First-principles data

With r2SCAN+U, we obtain for monoclinic LiNiO12P4 (Cc, monoclinic) a largest spin moment within a sphere of 1.09 μB and a best other order less best altermagnet of -0.2 meV per magnetic atom.
Calculations on trigonal Ni2Rh2Ru (P-3m1, trigonal) with r²SCAN yield a largest spin moment within a sphere of 0.85 μB.
With r2SCAN+U+rVV10, we obtain for monoclinic Cl8Co2CsSc (C2/m, monoclinic) a largest spin moment within a sphere of 2.57 μB.
Calculations on trigonal AgF6NiY (P-31c, trigonal) with r2SCAN+U yield a largest spin moment within a sphere of 1.75 μB.
With r2SCAN+U, we obtain for rhombohedral Cr3K3O8Ti (R-3m, rhombohedral) a largest spin moment within a sphere of 2.45 μB.
Calculations on BaCuO2 (Cmcm) with r²SCAN yield a largest spin moment within a sphere of 0.47 μB.
Calculations on tetragonal Ca2CuFeO3S (P4/nmm, tetragonal) with r²SCAN yield a largest spin moment within a sphere of 3.59 μB. Experiment gives Ca2CuFeO3S (P-42m) an ordered moment of 3.78 μB (for Fe, 8 K, neutron powder diffraction).
Calculations on orthorhombic BaCo2Ga2 (Fddd, orthorhombic) with r²SCAN yield a largest spin moment within a sphere of 1.23 μB and a best other order less best altermagnet of -5.2 meV per magnetic atom.